First-principles data

Cs2Sr2PBi (P4mm, No. 99), (100) biaxial strain, ε = -1.5% by DFT-PBEsol => energy relative to the unstrained cell 2.397 meV/atom, mean in-plane stress, positive in tension -0.610 GPa
Gd2Si2O7 (C2/m, No. 12), (100) biaxial strain, ε = +1.5% by MACE-MPA-0 (machine-learned potential) => lowest optical phonon at the zone centre (negative if imaginary) 74.65 cm⁻¹
CrFeCoSi (F-43m, No. 216) by DFT (r2SCAN) (remark: doubtful) => lattice constant a 5.650 Å, density 7.177 g/cm³, mean distance to the nearest neighbour 2.446 Å
TiNbWAl9 (Fmm2) by HSEsol => volume 15.1 Å³ per atom
NaAg2Cl3 (Immm) by DFT-PBEsol (remark: doubtful) => hole mass (harmonic mean over directions) 1.108 m_e
Nb5Fe (P4/mmm, No. 123), (001) biaxial strain, ε = -0.8% by hybrid DFT (HSE06) => volume 17.0 Å³ per atom
VNi3 (Fmmm, No. 69) by HISS => volume 10.6 Å³ per atom; vs observed: VNi3 (I4/mmm): volume = 11.14 Å³/atom (diffraction)
YInSe2 (R3m, No. 160) by hybrid DFT (HSE06) => electron effective mass 0.46 electron masses
YScSi (P4/nmm, No. 129) by MACE-MPA-0 (machine-learned potential) (remark: without LO-TO splitting) => highest zone-center phonon 245 cm⁻¹
AgIr7 (P4/mmm, No. 123), (110) biaxial strain, ε = -1.5% by DFT-PBEsol (remark: without LO-TO splitting) => highest zone-center phonon 220 cm⁻¹
D0a TaNi3 by hybrid DFT (HSE06) (remark: without LO-TO splitting) => highest zone-center phonon 274 cm⁻¹
Ga2Si2O7 (C2/m, No. 12) by rev-vdW-DF2 => electron effective mass 0.38 electron masses